First-principles data

Experimentally, PbTiO3 (P4mm) has a static permittivity of 200 (ceramic, approximate). We ran GGA-PBE on tetragonal PbTiO3 [P4mm] and found that its static relative permittivity is 32.9. Experiment gives SnO2 (tetragonal, P42/mnm) a formation enthalpy of -580.7 kJ/mol, or -2.006 eV/atom (298 K). When SnO2 [P6222] is calculated with GGA-PBEsol, the formation energy per atom is -1.26 eV atom⁻¹. As measured, unstrained RuSi (P213) has a band gap of 0.26 eV (electrical transport). When CsCl-type RuSi (ε_biax = +3% in the (110) plane, all other strains zero) is calculated with PW91, the calculated Eg is 0.00 eV. When BaCu3O4 [Cmmm] ((001)-plane biaxial strain: +3%) is calculated with GGA-PBE, the average DOS within approximately ±0.2 eV of the Fermi level is 0.411 states/eV per atom, the strain energy is 26.42 meV/atom and the average in-plane stress (σxx + σyy)/2 (tensile > 0) is 8.671 GPa.